Computed values

With HSE06+D3(BJ), we obtain for rhombohedral AsSi in R3m a theoretical Eg of 0.43 eV. As measured, AsSi (C2/m) has a band gap of 1.45 eV (powder, diffuse reflectance).
With r²SCAN, we obtain for Ir3Si in I4/mcm (+4.5% biaxial strain in the (001) plane) a theoretical Eg of 0.00 eV.
With CAM-B3LYP, we obtain for CaInAlSe4 in I-4 a theoretical Eg of 5.90 eV.
Calculations on triclinic F₂H₃NOSSi in P1̄ (pressure: 0.5 GPa) with HSE06+D3 yield a theoretical Eg of 7.16 eV.
With HSE, we obtain for orthorhombic MoP₂ in Cmc2₁ (+1.5% strain along [100], no Poisson relaxation) a theoretical Eg of 0.00 eV. In the lab, unstrained MoP2 (orthorhombic Cmc21) shows a band gap of 0 eV (metallic, no gap).
Calculations on L12 Rh₃Ti ((110) biaxial strain, ε = +1.2%) with GGA-PBEsol yield a theoretical Eg of 0.00 eV. Experimentally, unstrained Rh3Ti (Pm-3m) has a band gap of 0 eV (a metal, no gap).
With HSE06+D3(BJ), we obtain for S in Pnnm (at 3 GPa) a theoretical Eg of 2.69 eV. Experiment gives S (orthorhombic, Fddd) at ambient pressure a band gap of 2.6 eV.
Calculations on cubic CuHfInPd in F4̄3m with HSE yield a theoretical Eg of 0.00 eV.
Calculations on IrAg2CuAl4 in P3m1 (+1.5% biaxial strain in the (0001) plane) with vdW-DF-cx yield a theoretical Eg of 0.00 eV.
With DD-r²SCANH, we obtain for orthorhombic BaGa₂Se₄ in Cccm ((010) biaxial strain, ε = +1.5%) a theoretical Eg of 3.21 eV.
With HSE, we obtain for tetragonal ordered Sc₀.₆Al₀.₄N in I4̄m2 (constrained to the Sc₃Ga₂N₅ lattice) a theoretical Eg of 3.22 eV.
With r²SCAN, we obtain for orthorhombic O₅Ta₂ in Pnma a theoretical Eg of 3.18 eV. In experiments on O5Ta2 (phase not stated), the band gap is 4.0 eV (approximate).
Calculations on Mg3BN3 in P4/mmm (+1.5% uniaxial strain along [001]) with HSE12s yield a theoretical Eg of 1.52 eV.
Calculations on rhombohedral Cl₆In₂PbZn in R3̄ (constrained to the In₂PbMnCl₆ lattice) with HSE yield a theoretical Eg of 3.41 eV.
Calculations on tetragonal GaPtZr₄ in I422 with BLYP yield a theoretical Eg of 0.00 eV.
With GGA-PBEsol, we obtain for tetragonal NbO₄Rb₃ in I4̄2m a theoretical Eg of 3.30 eV.
Calculations on orthorhombic Bi₂GeO₅ in Cmc2₁ with DD-r²SCANH yield a theoretical Eg of 4.26 eV. Measurements on Bi2GeO5 (orthorhombic, Cmc21) find an optical gap of 3.35 eV (powder, nanostructure, from absorption edge near 370 nm, nanosheet microflowers, UV-vis diffuse reflectance).
Calculations on Mg4SiGeO8 in F-43m (+0.75% biaxial strain in the (001) plane) with HSE yield a theoretical Eg of 5.89 eV.
With HSE, we obtain for triclinic CuO₆V₂ in P1̄ (remark: doubtful: the cell's symmetry or starting geometry may have kept it from a lower structure) a theoretical Eg of 3.30 eV.
With rev-vdW-DF2, we obtain for trigonal ordered Hf₀.₈Ti₀.₂Se₁.₆Te₀.₄ in P3m1 a theoretical Eg of 0.00 eV.
Calculations on Pt2CuZn in Pmmm with HSE yield a theoretical Eg of 0.00 eV.
Calculations on monoclinic Mn₆S₄SeTe in Cm (uniaxial [001] strain of +1.5%) with HSE (remark: not the ground state) yield a theoretical Eg of 1.32 eV.
Calculations on cubic Ag₂MnSn in Fm3̄m (constrained to the MnPd₂Sn lattice) with AM05 yield a theoretical Eg of 0.00 eV.
Calculations on monoclinic AgGaMg₂S₃Se in Cm with GW (G₀W₀@HSE06) yield a theoretical Eg of 3.63 eV.